Simulation summary

* rocksalt strontium oxide: GW (G₀W₀@PBE) computed band gap 4.94 eV; vs measured: band gap 5.8 eV
* klockmannite copper(II) selenide, under biaxial strain of +0.8% in the (0001) plane: GGA-PBEsol computed band gap 0.00 eV
* La3 O6 Y1 (Pm, No. 6): PBE0@PBE computed smallest direct gap 6.549 eV
* AlB2-type TaB2 (P6/mmm), +1.5% biaxial strain in the (0001) plane: PET-OMat-S (machine-learned potential) lowest optical phonon at the zone centre (negative if imaginary) 385.2 cm⁻¹
* Al1 As2 Ga3 N2 (P3m1, No. 156), under 7.5 GPa pressure: r2SCAN+D3(BJ) density of states within about 0.2 eV of the Fermi level 0.113 states/eV per atom
* Hf1 S6 Zr2, free-standing 2D crystal, uniaxially strained in-plane by +0.75%, normal to a shortest lattice vector: GGA-PBEsol transverse strain in the plane -0.134 %
* S1 Sn2 Te3 (R-3m, No. 166): LAK (remark: doubtful: it includes the strain energy of another functional's geometry) formation energy -0.11 eV per atom
* tetragonal PbTiO3 (P4mm), +2% biaxial strain in the (110) plane: GGA-PBEsol (remark: doubtful) electron effective mass 0.81 electron masses
* S2 Se2 V1 W1, free-standing 2D crystal: GGA-PBE (remark: doubtful) work function 5.27 eV
* Hf3 O8 Zr1 (P1, No. 1): GGA-PBE (remark: without LO-TO splitting) highest zone-center phonon 707 cm⁻¹
* magnesium metasilicate (MgSiO3) (C2/m, No. 12), +1.5% [010] uniaxial strain: SevenNet-0 (machine-learned potential) energy relative to the unstrained cell 2.023 meV/atom, uniaxial stress, positive in tension 4.141 GPa
* monoclinic gallium(III) sulfide: GGA-PBEsol static dielectric constant 10.4; vs measured: Ga2S3 (γ, F-43m): static permittivity 7.5 (298 K, infrared reflectivity)
* Sn1 Y1 Zn1 (Imma, No. 74): GGA-PBEsol lowest optical phonon at the zone centre (negative if imaginary) 34.83 cm⁻¹
* La4 O4 Se3 (Amm2, No. 38): GGA-PBEsol lattice constant a 8.409 Å, lattice constant b 4.074 Å, lattice constant c 13.10 Å, density 6.337 g/cm³, mean distance to the nearest neighbour 2.458 Å; vs measured: a = 8.579, b = 4.094, c = 13.165 Å (298 K, diffraction, on the paper's own axes), density 6.19 g/cm³ (single crystal, directly measured density)
* Ga2AlN3 (P3m1), +3% uniaxial strain along [11-20]: DFT-LDA static dielectric constant 9.5
* N2 W1 Zr1 (P3m1, No. 156), in the TiWN2 lattice: GGA-PBE (remark: doubtful) mean Fermi velocity 2.638 10⁵ m/s